Computed values

Crystal & Symmetry & Case & measured & Theory & Remark & Result \\
\hline
magnesium orthostannate & No. 36 & - & Mg2SnO4 (alloy, Fd-3m): static permittivity 7.6 (microwave cavity) & PBEsol & - & static dielectric constant 14.8 \\
ilmenite-type magnesium metasilicate & - & - & - & PBEsol+D3(BJ) & doubtful: it includes the strain energy of another functional's geometry & energy relative to the Cmcm structure -106.7 meV/atom \\
MgScPt2Ga2 & P-3m1 & - & - & HSE06 & doubtful: it includes the strain energy of another functional's geometry & formation energy -0.99 eV/atom \\
two-layer pseudowollastonite (CaSiO3) & C2/c & +1% biaxial strain in the (001) plane & - & BEEF-vdW & - & calculated smallest direct gap 5.119 eV \\